formula; symmetry; case; method; remark; result; expt.
CsLiMnP2; I-4m2; -; PBE; -; heat of formation -0.4 eV per atom; -
Cs₂Na₂HfTe₄ (cesium sodium hafnium telluride); C222, No. 21; -; DD-r2SCANH with spin-orbit coupling; -; offset of the lowest direct gap above the band gap computed with DD-r²SCANH 0.12 eV; -
intermetallic ThAl; Cmcm, No. 63; -; r2SCAN; the magnetic order is undecided; net spin moment 0.2 μB per atom; -
Ca3MnO4; Cmc21; -; r2SCAN+rVV10; -; elastic modulus 119 GPa; -
intermetallic Fe₄CoNi₃; P4/mmm, No. 123; -; r2SCAN; -; computed band gap 0.0 eV; -
FeVO₄ (iron vanadium oxide); F4̄3m, No. 216; -; PBE+U; -; heat of formation -2.1 eV per atom; FeVO4 (P-1): formation enthalpy = -277.72 kcal/mol (298 K)
BiMnSe₂Br; Pnma, No. 62; -; r2SCAN+rVV10; -; "density ρ 6.53 g/cc; formation energy with respect to competing phases -12 meV/atom; cohesive energy E_c 3.36 eV per atom"; -
MgRh3H; Pm-3m; -; r2SCAN; -; "density ρ 9.34 g/cc; formation energy with respect to competing phases 29 meV/atom; cohesive energy E_c 4.32 eV per atom; density of states at the Fermi level 0.48 per eV per atom"; -
TiFeCoSi (titanium iron cobalt silicide); F4̄3m, No. 216; -; r2SCAN; -; net spin moment 0.0 μB per atom; saturation moment per atom = 0.3108 μB (magnetometry)
La₂GeBr₂; R3̄m, No. 166; -; rev-vdW-DF2; -; atomic volume 33 Å³/atom; -
NaNi2S2; I4/mmm; -; r2SCAN; -; "density ρ 4.16 g/cc; formation energy with respect to competing phases 54 meV/atom; cohesive energy E_c 3.90 eV per atom; density of states at the Fermi level 0.56 per eV per atom"; -
RbSrCl₃ (rubidium strontium chloride); Pnma, No. 62; -; G0W0 from r2SCAN (with r2SCAN's spin-orbit coupling added); -; "computed E_g^dir (G0W0+SOC) 8.26 eV; computed energy of the minimum direct gap above E_g in G₀W₀ with SO coupling 0.00 eV"; -
Fe2SeS3; Pm; -; r2SCAN; -; net spin moment 0.0 μB per atom; -
Rb₂LiScBr₆ (rubidium lithium scandium bromide); Fm3̄m, No. 225; -; HSE06; -; computed band gap 4.4 eV; -
TaO₂Cl; Imm2, No. 44; -; r2SCAN+rVV10; -; "density ρ 6.13 g/cc; formation energy with respect to competing phases 48 meV/atom; cohesive energy E_c 6.48 eV per atom"; -
NaB₆ (sodium boride); Pm3̄m, No. 221; -; PBE; -; "G 83 GPa; elastic modulus 206 GPa"; -
ScIr₂Si₂ (scandium iridium silicide); I4/mmm, No. 139; -; r2SCAN; -; "G 102 GPa; elastic modulus 261 GPa"; -
rutile TiO₂; P4₂/mnm, No. 136; -; G0W0 from r2SCAN, before the exciton; -; computed fundamental gap from G0W0 without electron–hole interaction 3.38 eV; -
RbNbO₃ (rubidium niobium oxide); P4mm, No. 99; -; r2SCAN+U; -; computed minimum direct band gap 3.11 eV; -
NaGeAsO₅; C2/c, No. 15; -; r2SCAN; -; net spin moment 0.0 μB per atom; -
Hf₂TiO₆ (hafnium titanium oxide); P2₁/c, No. 14; -; PBE; -; heat of formation -3.3 eV per atom; -
Li4BN2(N3); Cmmm; -; r2SCAN; -; "density ρ 1.46 g/cc; formation energy with respect to competing phases 62 meV/atom; cohesive energy E_c 4.24 eV per atom"; -
Ni₅Nb₂O₁₀ (nickel niobium oxide); Cmmm, No. 65; -; r2SCAN+U; -; heat of formation -1.8 eV per atom; -
Cs₂HgCl₄ (cesium mercury chloride); I4/mmm, No. 139; -; HSE06; -; net spin moment 0.0 μB per atom; -
K₂HgTe₂ (potassium mercury telluride); I4/mmm, No. 139; -; r2SCAN+rVV10; -; net spin moment 0.0 μB per atom; -
Mn₂F₅ (manganese fluoride); P1̄, No. 2; -; r2SCAN+U+rVV10; -; size of the bipolar splitting 0.00 eV; -
TiMnP (titanium manganese phosphide); P6̄2m, No. 189; non-spin-polarized; r2SCAN; -; "G 130 GPa; elastic modulus 326 GPa"; -
NaLiSi2; C2/c; -; LDA; -; atomic volume 20 Å³/atom; -
KRu₂P₂ (potassium ruthenium phosphide); I4/mmm, No. 139; -; r2SCAN; -; "density ρ 4.98 g/cc; formation energy with respect to competing phases -82 meV/atom; cohesive energy E_c 4.78 eV per atom; density of states at the Fermi level 0.43 per eV per atom"; -
CsRbAu2O2; Immm; -; r2SCAN; -; computed band gap 1.7 eV; -
GdAg2; Imma; -; r2SCAN; -; net spin moment 2.6 μB per atom; -
Mn₅O₈ (manganese oxide); C2/m, No. 12; element: Mn; PBEsol+U+V (U and V by linear response); -; highest PBEsol+U+V on-site magnetic moment 4.14 Bohr magnetons; -